{"formula": "Ca₂AuBi", "sg": "P2₁/m, No. 11", "xc": "r²SCAN+rVV10", "volume per atom [Å3/atom]": 28.0}
{"formula": "Sr₂NH", "sg": "R3̄m, No. 166", "xc": "derived from G0W0 from HSE06", "G₀W₀ quasiparticle gap opening relative to HSE06 [eV]": 0.49}
{"formula": "MnBO₃", "sg": "R3̄, No. 148", "xc": "hybrid DFT (HSE06)", "calculated VBM–CBM gap [eV]": 2.46}
{"formula": "CrS", "sg": "R3m", "xc": "DFT (r2SCAN)", "density [g/cc]": 4.13, "E_compound − E_competing phases [meV/atom]": 60, "atomisation energy per atom [eV/atom]": 4.06, "DOS(EF) [per eV per atom]": 0.28, "measured": "CrS (monoclinic, C2/c): density 4.09 g/cm³ (theoretical density); CrS (phase not stated): cohesive energy 824 kJ/mol (heats of formation)"}
{"formula": "Cu3AsS3", "sg": "R3c", "xc": "hybrid DFT (HSE06)", "calculated minimum direct band gap [eV]": 2.48, "measured": "Cu3AsS3 (I-43m): band gap 1.0 eV (approximate)"}
{"formula": "KGaCl₄", "sg": "I4̄, No. 82", "xc": "r²SCAN+rVV10", "formation energy per atom [eV/atom]": -1.77}
{"formula": "V₂OSe₂", "sg": "I4/mmm, No. 139", "xc": "hybrid DFT (HSE06)", "calculated minimum direct band gap [eV]": 0.79}
{"formula": "NiAlCrO4", "sg": "P4122", "xc": "r²SCAN+U, at 300 K with vibrations", "atomic volume at room temperature with phonon contributions (r2SCAN+U) [Å3/atom]": 9.82}
{"formula": "Yb₅Si₃C", "sg": "P6₃/mcm, No. 193", "xc": "DFT (r2SCAN)", "density [g/cc]": 8.27, "E_compound − E_competing phases [meV/atom]": 138, "atomisation energy per atom [eV/atom]": 4.01, "DOS(EF) [per eV per atom]": 1.34}
{"formula": "FeF₄", "sg": "Im3̄, No. 204", "xc": "DFT (PBE)", "magnetic moment per atom [Bohr magnetons per atom]": 0.80}
{"formula": "Mg₂ReTcO₆", "sg": "R3, No. 146", "xc": "DFT (r2SCAN)", "density [g/cc]": 6.70, "E_compound − E_competing phases [meV/atom]": 65, "atomisation energy per atom [eV/atom]": 5.55}
{"formula": "Ca₂MnSbO₆", "sg": "P2₁/c, No. 14", "xc": "DFT (r2SCAN)", "largest altermagnetic band splitting [eV]": 0.04, "mean altermagnetic band splitting [eV]": 0.009, "E(lowest non-altermagnetic order) − E(lowest altermagnetic order) [meV per magnetic atom]": 0.0}
{"formula": "Zr₆BeGa₃", "sg": "Amm2, No. 38", "xc": "DFT (r2SCAN)", "volume per atom [Å3/atom]": 19.3}
{"formula": "Bi₂O₃", "sg": "Pnma, No. 62", "xc": "r²SCAN+D4", "density [g/cc]": 9.16, "E_compound − E_competing phases [meV/atom]": 45, "measured": "Bi2O3 (monoclinic, P21/c): density 9200 kg/m³"}
{"formula": "NaCaPt₂Cd", "sg": "Pmmn, No. 59", "xc": "DFT (r2SCAN)", "density [g/cc]": 8.65, "atomisation energy per atom [eV/atom]": 3.75, "DOS(EF) [per eV per atom]": 0.28}
{"formula": "Heusler Co₂NbAl", "xc": "DFT (r2SCAN)", "largest atomic magnetic moment [Bohr magnetons]": 1.20, "saturation magnetization [T]": 0.45, "abs((N_↑ − N_↓)/(N_↑ + N_↓)) at EF [%]": 100, "lowest energy among non-FM spin configurations, referenced to FM [meV per magnetic atom]": 120, "measured": "ordered moment 0.67 μB (for Co), saturation moment per atom 0.338 μB (at 4.2 or 5 K)"}
{"formula": "SrTi₂O₅", "sg": "Pmmn, No. 59", "xc": "DD-r²SCANH with spin-orbit coupling", "DD-r²SCANH Eg(min. direct) − Eg(fundamental) [eV]": 0.00}
{"formula": "Cd₃MnS₄", "sg": "P3m1, No. 156", "xc": "DFT (r2SCAN)", "formation energy per atom [eV/atom]": -0.88}
{"formula": "Co3RhN", "sg": "Pm-3m", "xc": "DFT (r2SCAN)", "formation energy per atom [eV/atom]": 0.06}
{"formula": "VAuAl", "sg": "P6₃/mmc, No. 194", "case": "non-spin-polarized", "xc": "DFT (r2SCAN)", "volume per atom [Å3/atom]": 15.1}
{"formula": "LiF", "sg": "P4₂/mnm, No. 136", "xc": "hybrid DFT (HSE06)", "calculated VBM–CBM gap [eV]": 9.84, "measured": "LiF (Fm-3m): band gap 13.6 eV (direct, at zone centre)"}
{"formula": "CeNi₂Al₄Ge₂", "sg": "P3̄m1, No. 164", "xc": "DFT (r2SCAN)", "formation energy per atom [eV/atom]": -0.61}
{"formula": "Ni₄Ga₅", "sg": "R3̄m, No. 166", "xc": "DFT (PBE)", "magnetic moment per atom [Bohr magnetons per atom]": 0.00}
{"formula": "Rb2LiLuSb2", "sg": "P-4m2", "xc": "DFT (r2SCAN)", "formation energy per atom [eV/atom]": -0.86}
{"formula": "Ba₂UHfO₆", "sg": "C2/m, No. 12", "xc": "r²SCAN+U", "density [g/cc]": 8.19, "E_compound − E_competing phases [meV/atom]": 14}
{"formula": "WN", "sg": "R-3m", "xc": "DFT (PBE)", "volume per atom [Å3/atom]": 15.9, "measured": "WN (P-6m2): volume 10.23 Å³/atom (diffraction)"}
{"formula": "LaRhGe", "sg": "Pnma, No. 62", "xc": "DFT (r2SCAN)", "Fermi-level density of states normalized to its average on the emptier side": 0.61, "average density of states on the emptier side [per eV per atom]": 0.50}
{"formula": "FeF₃", "sg": "P4₃32, No. 212", "xc": "r²SCAN+U", "largest atomic magnetic moment [Bohr magnetons]": 4.08, "saturation magnetization [T]": 0.00, "lowest energy among non-FM spin configurations, referenced to FM [meV per magnetic atom]": -104, "measured": "FeF3 (Fd-3m): ordered moment 3.32 μB (for Fe, by neutron scattering); FeF3 (R-3c): saturation magnetisation 0.00402 T (300 K, weak ferromagnetic moment)"}
{"formula": "NaMnO₂", "sg": "Cmc2₁, No. 36", "case": "double counting: following, kelvin: 600", "xc": "PBEsol+DMFT at 600 K, paramagnetic", "band gap of the paramagnetic state from DMFT [eV]": 2.4, "largest PM-state long-lived site magnetic moment along one axis calculated with DMFT [Bohr magnetons]": 3.9, "largest instantaneous local magnetic moment along one axis from DMFT [Bohr magnetons]": 3.98}
{"formula": "FeTiTaO₆", "sg": "P4₂nm, No. 102", "xc": "r²SCAN+U", "calculated minimum direct band gap [eV]": 2.44}
{"formula": "RaAgO2", "sg": "P4/mmm", "xc": "DFT (r2SCAN)", "volume per atom [Å3/atom]": 17.9}
{"formula": "CsPbBi", "sg": "Cmc21", "xc": "hybrid DFT (HSE06)", "calculated minimum direct band gap [eV]": 0.61}